First-principles data

Task: estimate the HSEsol result for the (11-20) surface of ScCu2AlO4 [P-3m1] (7.5 Å film).
Answer: calculated VBM–CBM gap 3.02 eV

Q: What does PBEsol give for tetragonal indium phosphide [P4/nmm]?
A: The calculated VBM–CBM gap is 0.00 eV.
Experimentally, InP (zincblende, F-43m) has a band gap of 1.34 eV (300 K, direct).

Q: What does PBE give for orthorhombic ordered Ga0.2Al0.8Sb [Imm2]?
A: The calculated VBM–CBM gap is 0.97 eV.
When Ga0.2Al0.8Sb (alloy, F-43m) is measured, the band gap is 1.49 eV (300 K, cast ingot, p-type 8.6e17 to 2.8e18 cm-3, optical).

Q: What does r²SCAN give for the (100) facet of orthorhombic WTiO4 (tungsten titanium oxide) [Imm2] (6.0 Å slab) (remark: doubtful: the gap is so narrow that the bands may be crossed or inverted)?
A: The calculated VBM–CBM gap is 0.09 eV.

Task: estimate the r²SCAN result for tetragonal BiNbO8Si2(100) [I-4m2] (10.2 Å slab).
Answer: calculated VBM–CBM gap 2.01 eV

Task: estimate the r²SCAN result for orthorhombic ordered CrTa0.5Nb0.5O4 [C222].
Answer: calculated VBM–CBM gap 0.76 eV

Task: estimate the LDA result for monoclinic yttrium niobate(001) [P2/c] (5.3 Å slab).
Answer: calculated VBM–CBM gap 3.97 eV
In the lab, YNbO4 (C2/c) shows an optical gap of 4.4 eV (at an unstated temperature, from Tauc plots of transmittance, on a single crystal).

Q: What does PBE0@PBE give for a (110)-oriented film of indium arsenide (approximately 9 Å thick, with N on the outermost As sites)?
A: The calculated VBM–CBM gap is 0.66 eV.

Q: What does PBE give for tetragonal perovskite sodium tantalate?
A: The calculated VBM–CBM gap is 2.35 eV.
Experiment gives NaTaO3 (perovskite, Pnma) a band gap of 4.0 eV (powder, solid-state synthesis at 850 °C).

Q: What does HSE06 give for rock-salt lithium chloride?
A: The calculated VBM–CBM gap is 7.53 eV.
In the lab, it shows a band gap of 9.4 eV.

Q: What does GLLB-SC give for a freestanding sheet of monoclinic ordered W0.75Mo0.25S1.5Se0.5 [Cm] (1-layer-thick film)?
A: The calculated VBM–CBM gap is 2.36 eV.

Q: What does PBE give for the (001) facet of orthorhombic Hf2ZrC3 (hafnium zirconium carbide) [Immm] (5.0 Å slab)?
A: The calculated VBM–CBM gap is 0.00 eV.

Task: estimate the PBE result for the (11-20) surface of Sr2F3Cl [R3m] (4.2 Å film).
Answer: calculated VBM–CBM gap 5.07 eV

Task: estimate the HSE06@PBE result for a freestanding sheet of orthorhombic boron nitride [Fmm2] (N = 5 layers).
Answer: calculated VBM–CBM gap 5.62 eV
In experiments on BN (hexagonal, P63/mmc), the band gap is 5.9 eV (monolayer, 298 K, approximate value).

Q: What does HSE03 give for monoclinic ordered HfGe0.5Si0.5O4 [C2/m]?
A: The calculated VBM–CBM gap is 2.92 eV.

Q: What does PBEsol give for a (001)-oriented film of lutetium bismuthide (approximately 12 Å thick, with Sb on the outermost Bi sites)?
A: The calculated VBM–CBM gap is 0.00 eV.

Task: estimate the PBE0@PBE result for a freestanding sheet of rhombohedral bismuth telluride [R-3m] (N = 3 layers).
Answer: calculated VBM–CBM gap 1.19 eV
Experiment gives Bi2Te3 (rhombohedral tetradymite, R-3m) a band gap of 0.14 eV (film, 10 layers, 300 K, ARPES).

Q: What does PBEsol give for cubic V-Mo-Ru compound V2MoRu(110) [Fm-3m] (4.2 Å slab)?
A: The calculated VBM–CBM gap is 0.00 eV.

Task: estimate the HSE06 result for a (001)-oriented film of Sc2InN3 (scandium indium nitride) (~10 Å thick ({110} of the parent cubic lattice), outermost Sc replaced by Y).
Answer: calculated VBM–CBM gap 1.31 eV

Q: What does PBEsol give for tetragonal zirconia(100) (5.4 Å slab)?
A: The calculated VBM–CBM gap is 2.67 eV.
As measured, bulk ZrO2 (tetragonal, P42/nmc) has a band gap of 5.8 eV.

Q: What does LDA give for HfTiO4 [P-421m]?
A: The calculated VBM–CBM gap is 2.34 eV.
Experimentally, HfTiO4 (orthorhombic, Pbcn) has an optical gap of 3.42 eV (film, as deposited, indirect allowed transition, XPS Hf:Ti 0.48:0.52, optical absorption).

Q: What does r²SCAN+rVV10 give for tetragonal Ti-Co-Cu-Al compound TiCoCuAl(110) [P4mm] (7.9 Å slab)?
A: The calculated VBM–CBM gap is 0.00 eV.

Task: estimate the LDA result for rhombohedral scandium aluminate [R3c].
Answer: calculated VBM–CBM gap 4.69 eV

Task: estimate the PBE+D3 result for fluorite-type AuGa2(110) (11.0 Å slab).
Answer: calculated VBM–CBM gap 0.00 eV
As measured, bulk AuGa2 (CaF2 type, Fm-3m) has a band gap of 0 eV (a metal, no gap).

Q: What does LDA give for a freestanding sheet of monoclinic AlVSe4 (aluminum vanadium selenide) [P2/m] (N = 2 layers)?
A: The calculated VBM–CBM gap is 0.00 eV.

Q: What does WC give for galena (PbS) [Fm-3m]?
A: The calculated VBM–CBM gap is 0.37 eV.
In experiments on it, the band gap is 0.42 eV (NaCl type, 300 K, direct).

Q: What does TPSS give for tetragonal CaGeN2 [I-42d]?
A: The calculated VBM–CBM gap is 2.88 eV.

Task: estimate the LDA result for GeAsSe [Pnna].
Answer: calculated VBM–CBM gap 1.20 eV

Task: estimate the r²SCAN0 result for a freestanding sheet of orthorhombic ordered W0.5Mo0.5O3 [Pmn2_1] (1-layer-thick film).
Answer: calculated VBM–CBM gap 3.32 eV

Task: estimate the PBEsol result for orthorhombic iron diarsenide(100) [Pnnm] (13.1 Å slab).
Answer: calculated VBM–CBM gap 0.00 eV
Measurements on bulk FeAs2 (Pnnm) find a band gap of 0.22 eV (298 K).

Task: estimate the HSE06@PBE result for cubic aluminum nitride(110) [F-43m] (15.5 Å slab).
Answer: calculated VBM–CBM gap 4.08 eV
As measured, bulk AlN (zinc blende, F-43m) has a band gap of 5.34 eV (indirect).

Task: estimate the HSE06@PBE result for monoclinic S2Se4Sn3 [Cm].
Answer: calculated VBM–CBM gap 1.39 eV